With DFT (r2SCAN), we obtain for Rh2O3(II)-type gallium(III) oxide (-0.5% biaxial strain in the (010) plane) a computed energy gap of 3.30 eV. Experimentally, unstrained Ga2O3 (β, monoclinic) has a band gap of 4.8 eV (approximate).
With hybrid DFT (HSE06), we obtain for V2CGa in R-3m, No. 166 a computed energy gap of 0.00 eV.
Calculations on Lu2YAlO6 in R-3 (on the lattice of La2YAlO6) with DFT (r2SCAN) yield a computed energy gap of 4.29 eV.
With DFT (PBEsol), we obtain for PtTe2 (platinum ditelluride) in P-3m1, No. 164 a computed energy gap of 0.00 eV. Experimentally, PtTe2 (1T monolayer, P-3m1) has a band gap of 0.51 eV (monolayer, film, scanning tunneling spectroscopy).